formula & symmetry & experimental value & functional & result \\
\hline
CsVSe3 & C2221 & - & GGA-PBEsol & G$_H$ 12.03 GPa; E$_{VRH}$ 30.31 GPa; Hill-averaged Poisson ratio 0.260; isotropic aggregate V$_P$ 2.690 km/s; polycrystalline transverse sound velocity 1.533 km/s; Debye temperature from elastic constants 168.5 K \\
Cd$_2$Zn$_3$S$_3$Se$_2$ & R3m & - & Stillinger-Weber (force field) & G$_H$ 34.10 GPa; E$_{VRH}$ 88.73 GPa; elastic tensor component C$_{11}$ 120.5 GPa; elastic tensor component C$_{12}$ 52.78 GPa; elastic tensor component C$_{13}$ 48.01 GPa; elastic tensor component C$_{33}$ 129.8 GPa \\
hafnium(IV) silicate & I4$_1$/amd & Young's modulus = 297 GPa (powder, nanoindentation) & r²SCAN & G$_H$ 117.8 GPa; E$_{VRH}$ 304.2 GPa; elastic tensor component C$_{11}$ 460.8 GPa; elastic tensor component C$_{12}$ 74.09 GPa; elastic tensor component C$_{13}$ 158.6 GPa \\
TiV$_2$SiC$_4$ & Pmm2 & - & PET-MAD-S 1.6 (machine-learned potential) & G$_H$ 80.43 GPa; E$_{VRH}$ 213.5 GPa; frequency of the highest optical mode at Γ in the computed cell 745.2 cm-1; mixing enthalpy with respect to Pmm2 TiSi$_3$C$_4$ and Pmm2 TiV$_3$C$_4$ 65.27 meV atom⁻¹; Hill-averaged Poisson ratio 0.327; isotropic aggregate V$_P$ 8.801 km/s \\
PtAu2Cu & Cmmm & - & PET-OMat-S (machine-learned potential) & G$_H$ 35.90 GPa; E$_{VRH}$ 100.3 GPa; Hill-averaged Poisson ratio 0.397; isotropic aggregate V$_P$ 3.514 km/s; polycrystalline transverse sound velocity 1.455 km/s; Debye temperature from elastic constants 194.6 K \\
TiSi3C4 & R3m & - & PET-OMat-S (machine-learned potential) & G$_H$ 95.69 GPa; E$_{VRH}$ 245.5 GPa; elastic tensor component C$_{11}$ 389.7 GPa; elastic tensor component C$_{12}$ 99.85 GPa; elastic tensor component C$_{13}$ 71.62 GPa; elastic tensor component C$_{33}$ 431.7 GPa \\
TaNbN & P4/nmm & - & MACE-MPA-0 (machine-learned potential) & G$_H$ 73.99 GPa; E$_{VRH}$ 205.4 GPa; elastic tensor component C$_{11}$ 402.1 GPa; elastic tensor component C$_{12}$ 268.0 GPa; elastic tensor component C$_{13}$ 227.7 GPa; elastic tensor component C$_{33}$ 495.4 GPa \\
Ca$_2$Pt$_5$AuAl$_4$ & Cmmm & - & PET-OMAD-S (machine-learned potential) & G$_H$ 63.95 GPa; E$_{VRH}$ 165.2 GPa; frequency of the highest optical mode at Γ in the computed cell 428.6 cm-1; mixing enthalpy with respect to P6/mmm CaPt$_3$Al$_2$ and P6/mmm CaAu$_3$Al$_2$ 5.912 meV atom⁻¹; Hill-averaged Poisson ratio 0.292; isotropic aggregate V$_P$ 4.518 km/s \\